First-principles data

Within HSE06+D3, C$_2$H$_{12}$Ga$_2$N$_2$ (P2$_1$/c) is found to have a unit cell dimension a of 4.987 angstrom, a unit-cell edge length b of 7.212 angstrom, a unit cell dimension c of 10.78 angstrom, a ρ of 1.944 g/cc, a ⟨d$_{NN}$⟩ of 1.229 angstrom and a β (conventional cell) of 116.3 deg.
ordered Mg$_{0.5}$Zn$_{0.5}$S (P-4m2) was studied in DFT (PBEsol), where its unit cell dimension a equals 3.882 angstrom, its unit cell dimension c equals 5.532 angstrom, its ρ equals 3.064 g/cc, its ⟨d$_{NN}$⟩ equals 2.361 angstrom, its shortest Zn–neighbor distance in the first coordination shell equals 2.339 angstrom and its first-shell Zn bond distance (max.) equals 2.339 angstrom.
In experiments on unstrained SrCu2O2 (I41/amd), a = 5.469, c = 9.826 Å (powder) and the density is 5.54 g/cm³ (single crystal, X-ray density, X-ray diffraction). SrCu$_2$O$_2$ (I4$_1$/amd) (biaxially strained by +2% in the (001) plane) was studied in DFT (r2SCAN), where its unit cell dimension a equals 5.565 angstrom, its unit cell dimension c equals 9.710 angstrom, its ρ equals 5.448 g/cc, its ⟨d$_{NN}$⟩ equals 1.959 angstrom, its shortest Sr–neighbor distance in the first coordination shell equals 2.439 angstrom and its first-shell Sr bond distance (max.) equals 2.783 angstrom.
Ru$_5$NiSi$_6$ (C2/m) ([010] axis strained uniaxially by +2%) was studied in DFT (r2SCAN), where its unit cell dimension a equals 12.17 angstrom, its unit-cell edge length b equals 4.198 angstrom, its unit cell dimension c equals 7.042 angstrom, its ρ equals 8.234 g/cc, its ⟨d$_{NN}$⟩ equals 2.470 angstrom and its shortest Ni–neighbor distance in the first coordination shell equals 2.448 angstrom.
Within DFT (r2SCAN), HfZrCuAgSn4 (Pmm2) is found to have a unit cell dimension a of 4.153 angstrom, a unit-cell edge length b of 4.162 angstrom, a unit cell dimension c of 9.572 angstrom, a ρ of 9.193 g/cc and a ⟨d$_{NN}$⟩ of 2.859 angstrom.
Within DFT (r2SCAN), Cu$_3$In$_2$Sn (Amm2) is found to have a unit cell dimension a of 4.210 angstrom, a unit-cell edge length b of 4.224 angstrom, a unit cell dimension c of 12.35 angstrom, a ρ of 8.153 g/cc and a ⟨d$_{NN}$⟩ of 2.644 angstrom.
As measured, UNiGa (P-62m) has a = 6.733 Å and a density of 11.6 g/cm³ (300 K). UNiGa (P-62m) was studied in DFT (PBEsol), where its unit cell dimension a equals 6.446 angstrom, its unit cell dimension c equals 4.062 angstrom, its ρ equals 12.49 g/cc and its ⟨d$_{NN}$⟩ equals 2.601 angstrom.
Within DFT (r2SCAN), Ru$_4$FeGa$_5$ (P4/mmm) is found to have a unit cell dimension a of 3.040 angstrom, a unit cell dimension c of 14.50 angstrom, a ρ of 10.02 g/cc and a ⟨d$_{NN}$⟩ of 2.574 angstrom.
ZnSiN2 (P-6m2) was studied in r2SCAN+D3(BJ), where its unit cell dimension a equals 3.121 angstrom, its unit cell dimension c equals 5.402 angstrom, its ρ equals 4.426 g/cc and its ⟨d$_{NN}$⟩ equals 1.802 angstrom.
Within DFT (PBEsol), Sn$_5$C$_3$Ge$_2$ (P3m1) is found to have a unit cell dimension a of 3.803 angstrom, a unit cell dimension c of 16.29 angstrom, a ρ of 6.306 g/cc, a ⟨d$_{NN}$⟩ of 2.282 angstrom, a shortest Sn–neighbor distance in the first coordination shell of 2.191 angstrom and a first-shell Sn bond distance (max.) of 2.287 angstrom.
As measured, C5H10N10O2 (P-1) has a = 7.296, b = 7.97, c = 10.126 Å (single crystal, 100 K, single-crystal X-ray diffraction, on the paper's own axes). C$_5$H$_{10}$N$_{10}$O$_2$ (P-1) (pressurized to 1 GPa) was studied in HSE06+D3, where its unit cell dimension a equals 7.027 angstrom, its unit-cell edge length b equals 7.720 angstrom, its unit cell dimension c equals 10.05 angstrom, its ρ equals 1.544 g/cc, its ⟨d$_{NN}$⟩ equals 1.129 angstrom and its shortest H–neighbor distance in the first coordination shell equals 1.028 angstrom.
Within DFT (PBEsol), Nb$_3$Mn$_5$Co$_3$Zn (P3m1) is found to have a unit cell dimension a of 4.699 angstrom, a unit cell dimension c of 7.677 angstrom, a ρ of 9.000 g/cc, a ⟨d$_{NN}$⟩ of 2.439 angstrom, a shortest Zn–neighbor distance in the first coordination shell of 2.706 angstrom and a first-shell Zn bond distance (max.) of 2.863 angstrom.
EuCo$_4$P$_3$ (P4/mmm) (biaxially strained by -2% in the (001) plane) was studied in DFT (PBEsol), where its unit cell dimension a equals 3.570 angstrom, its unit cell dimension c equals 8.179 angstrom, its ρ equals 7.657 g/cc, its ⟨d$_{NN}$⟩ equals 2.263 angstrom, its shortest Co–neighbor distance in the first coordination shell equals 2.153 angstrom and its first-shell Co bond distance (max.) equals 2.208 angstrom.
Measurements on La4Ni3O8 (I4/mmm) at ambient pressure find a = 3.963, c = 26.037 Å (15 K, neutron powder diffraction). trilayer nickelate La438 (pressurized to 6 GPa) was studied in DFT (r2SCAN), where its unit cell dimension a equals 3.894 angstrom, its unit cell dimension c equals 25.81 angstrom, its ρ equals 7.296 g/cc, its ⟨d$_{NN}$⟩ equals 2.122 angstrom, its shortest Ni–neighbor distance in the first coordination shell equals 1.947 angstrom and its first-shell Ni bond distance (max.) equals 1.948 angstrom.
Within DFT (r2SCAN), HfTi5Sn4 (P4/m) (-0.75% biaxial strain in the (001) plane) is found to have a unit cell dimension a of 7.342 angstrom, a unit cell dimension c of 3.646 angstrom, a ρ of 7.541 g/cc, a ⟨d$_{NN}$⟩ of 2.766 angstrom, a shortest Sn–neighbor distance in the first coordination shell of 2.747 angstrom and a first-shell Sn bond distance (max.) of 2.896 angstrom.
When unstrained CaPdBN (tetragonal, P4/nmm) is measured, a = 3.774, c = 7.609 Å. Within DFT (r2SCAN), CaPdBN (P4/nmm) (biaxially strained by +3% in the (110) plane) is found to have a unit cell dimension a of 3.803 angstrom, a unit cell dimension c of 7.837 angstrom, a ρ of 5.025 g/cc, a ⟨d$_{NN}$⟩ of 1.884 angstrom, a shortest B–neighbor distance in the first coordination shell of 1.371 angstrom and a first-shell B bond distance (max.) of 1.371 angstrom.
Ti$_3$VCrN$_5$ (R3m) was studied in DFT (PBEsol), where its unit cell dimension a equals 2.954 angstrom, its unit cell dimension c equals 35.45 angstrom, its ρ equals 5.887 g/cc and its ⟨d$_{NN}$⟩ equals 2.065 angstrom.
Experiment gives K2IrBr6 (Fm-3m) a = 10.283 Å (single crystal, 250 K, single-crystal X-ray diffraction). Within DFT (r2SCAN), antifluorite potassium hexabromoiridate(IV) is found to have a unit cell dimension a of 10.30 angstrom, a ρ of 4.564 g/cc and a ⟨d$_{NN}$⟩ of 2.737 angstrom.
Measurements on unstrained Cr3Ge (cubic, Pm-3n) find a density of 7.28 g/cm³. Measurements on unstrained Cr3Ge (β-W type, Pm-3n) find a = 4.623 Å. A15 Cr$_3$Ge ([111] axis strained uniaxially by +1%) was studied in DFT (r2SCAN), where its unit cell dimension a equals 4.546 angstrom, its ρ equals 8.082 g/cc, its ⟨d$_{NN}$⟩ equals 2.338 angstrom, its shortest Ge–neighbor distance in the first coordination shell equals 2.534 angstrom, its first-shell Ge bond distance (max.) equals 2.548 angstrom and its mean ε$_{trans}$ equals -0.269 %.
Within DFT (r2SCAN), CrPd3 (I4/mmm) (at 10 GPa) is found to have a unit cell dimension a of 3.853 angstrom, a unit cell dimension c of 15.18 angstrom, a ρ of 10.94 g/cc, a ⟨d$_{NN}$⟩ of 2.698 angstrom, a shortest Cr–neighbor distance in the first coordination shell of 2.698 angstrom and a first-shell Cr bond distance (max.) of 2.724 angstrom.
Within DFT (PBEsol), Mg$_3$PdGa$_3$Sn$_2$ (P-62m) is found to have a unit cell dimension a of 7.197 angstrom, a unit cell dimension c of 4.012 angstrom, a ρ of 5.775 g/cc and a ⟨d$_{NN}$⟩ of 2.683 angstrom.
WMoRuCo$_5$ (C2) ([010] axis strained uniaxially by -2.4%) was studied in DFT (r2SCAN), where its unit cell dimension a equals 9.732 angstrom, its unit-cell edge length b equals 8.690 angstrom, its unit cell dimension c equals 6.617 angstrom, its ρ equals 12.10 g/cc, its ⟨d$_{NN}$⟩ equals 2.463 angstrom and its shortest Ru–neighbor distance in the first coordination shell equals 2.452 angstrom.
SnPt$_3$S$_3$Se$_5$ (Pm) (biaxially strained by +1% in the (001) plane) was studied in r2SCAN+D3(BJ), where its unit cell dimension a equals 6.429 angstrom, its unit-cell edge length b equals 3.718 angstrom, its unit cell dimension c equals 10.89 angstrom, its ρ equals 7.620 g/cc, its ⟨d$_{NN}$⟩ equals 2.469 angstrom and its shortest Pt–neighbor distance in the first coordination shell equals 2.411 angstrom.
Mg2NiAl (P63/mmc) (-1.5% uniaxial strain along [1-100]) was studied in DFT (r2SCAN), where its unit cell dimension a equals 4.203 angstrom, its unit cell dimension c equals 8.552 angstrom, its ρ equals 3.373 g/cc, its ⟨d$_{NN}$⟩ equals 2.606 angstrom, its shortest Ni–neighbor distance in the first coordination shell equals 2.415 angstrom and its first-shell Ni bond distance (max.) equals 2.452 angstrom.